First-principles data

Within PBE+D3(BJ), a neutral vacancy on the N sublattice (V_N) (next to 1 Ga and 3 In) in ordered In0.5Ga0.5N (space group P3m1, No. 156) (relative to the pure elements, supercell of 36 atoms) (remark: doubtful: it includes the strain energy of another functional's geometry) is found to have a formation energy of 1.32 eV.
A 2D sheet of TiSnS4 (space group P2/m, No. 10) (layer number N = 1) was studied in PBE+D3(BJ), where its mean distance to the nearest neighbour equals 2.473 Å, its height between the outermost atoms equals 2.926 Å, its lattice constant a equals 3.511 Å and its lattice constant b equals 6.219 Å.
Ni substituting for Pd in Co3Pd (space group Pmm2) (1 in 8) was studied in PET-OMat-S (machine-learned potential), where its substitution energy equals -0.21 eV.
the (100) ordered Ge0.25Si0.75 surface (space group Fmm2, No. 42) (H-terminated 11.7 Å slab) was studied in rSCAN, where its electron affinity equals 3.69 eV.
A (110) film of MnTe (about 10 Å thick, with Cd for the outermost Mn) was studied in PBEsol, where its net magnetic moment equals 1.25 μB per atom.
Within PBE0@PBE, the (0001) corundum-type gallia surface (9.1 Å thick) is found to have a calculated smallest direct gap of 5.058 eV. When bulk Ga2O3 (α (corundum), R-3c) is measured, the smallest direct gap is 5.3 eV.
Within r2SCAN, a neutral Ta-on-Nb antisite (Ta_Nb) (site 1 of 2) in HfTaNb2N4 (space group P3m1, No. 156) (relative to the pure elements, supercell of 32 atoms) is found to have a formation energy of 0.20 eV.
dicobalt boride (Co2B) (space group I4/mcm, No. 140) was studied in PET-OMat-S (machine-learned potential), where its volume equals 8.7 Å³ per atom. Experimentally, it has a volume of 8.85 Å³/atom (diffraction).
Mn3Pt (space group P63/mmc) was studied in PBEsol (remark: doubtful), where its density of states within about 0.2 eV of the Fermi level equals 0.560 states/eV per atom.
the (10-10) ordered Ge0.75Si0.25 surface (space group P6_3mc, No. 186) (H-terminated 10.3 Å slab) was studied in PBEsol, where its ionization potential equals 4.38 eV.
A Pb-for-In substitution (Pb_In) (site 1 of 3) in In7PAs6 (space group R3, No. 146) (substituted fraction x = 1/14) was studied in r2SCAN+rVV10 (remark: doubtful: it includes the strain energy of another functional's geometry), where its substitution energy equals 1.47 eV.
The (100) surface of WMoSi4 (space group C2/m) (15.6 Å film) was studied in PBEsol, where its surface energy equals 2.73 J/m².